First-principles data

formula	symmetry	system	theory	result	experimental value
shortite Na2Ca2C3O9	-	-	HSE06	a-axis length 4.954 Å; unit cell dimension b 11.04 Å; cell parameter along the c axis 7.147 Å	a = 4.972, b = 11.068, c = 7.127 Å (293 K, diffraction, on the paper's own axes)
Zr6C3N2	C2/m	-	r2SCAN	a-axis length 5.736 Å; unit cell dimension b 9.912 Å; cell parameter along the c axis 5.700 Å; ρ_calc 6.652 g cm⁻³; average nearest-neighbour interatomic distance 2.247 Å; β (conventional cell) 109.6 degrees	-
ScHf5N6	C2/m	C substituting for N (site 1 of 2), 1 in 18	r2SCAN	a-axis length 5.542 Å; unit cell dimension b 9.608 Å; cell parameter along the c axis 5.537 Å; mean distance between the dopant and its 6 nearest neighbours 2.232 Å; relative change in volume per atom 0.499 %	-
InVO4-III	-	-	r2SCAN	a-axis length 5.756 Å; unit cell dimension b 8.518 Å; cell parameter along the c axis 6.661 Å; ρ_calc 4.673 g cm⁻³; average nearest-neighbour interatomic distance 1.781 Å; mean interatomic distance between indium and its 6 nearest neighbouring atoms 2.169 Å	a = 5.733, b = 8.501, c = 6.559 Å (powder XRD, on the paper's own axes); InVO4 (phase not stated): density = 4.61 g/cm³ (crystalline phase)
Sn2Ge2Se3Te	Pm	I substitutional on Se (I(Se)) (site 4 of 6), 1 of 12 replaced	r²SCAN+rVV10	a-axis length 9.301 Å; unit cell dimension b 4.064 Å; cell parameter along the c axis 11.40 Å; mean distance between the dopant and its 3 nearest neighbours 3.134 Å; relative change in volume per atom 0.845 %	-
Ga2Al3PAs4	R3m	-	HSE06	a-axis length 3.989 Å; cell parameter along the c axis 48.82 Å	-
BaPbHgO2Br2	Cm	-	r2SCAN	a-axis length 12.02 Å; unit cell dimension b 4.154 Å; cell parameter along the c axis 8.375 Å	-
Zr2CoS4	Cm	-	r2SCAN	a-axis length 13.22 Å; unit cell dimension b 3.663 Å; cell parameter along the c axis 6.322 Å; β (conventional cell) 117.9 degrees	-
Ta2Mo	P4/nmm	-	r2SCAN	a-axis length 3.231 Å; cell parameter along the c axis 9.889 Å	-
Pb2Sn4S3Se3	P2/m	-	r2SCAN	a-axis length 7.306 Å; unit cell dimension b 4.224 Å; cell parameter along the c axis 10.35 Å; ρ_calc 6.356 g cm⁻³; average nearest-neighbour interatomic distance 2.956 Å; β (conventional cell) 90.04 degrees	-
CeCu2In	Fm-3m	-	PBEsol	a-axis length 6.635 Å	a = 6.785 Å (MnCu2Al type)
LaAu3As2	P-1	Lu substitutional on La (Lu(La)), 1 of 4 replaced	PBEsol	a-axis length 4.389 Å; unit cell dimension b 7.747 Å; cell parameter along the c axis 8.240 Å; mean distance between the dopant and its 12 nearest neighbours 3.154 Å; relative change in volume per atom -1.314 %	-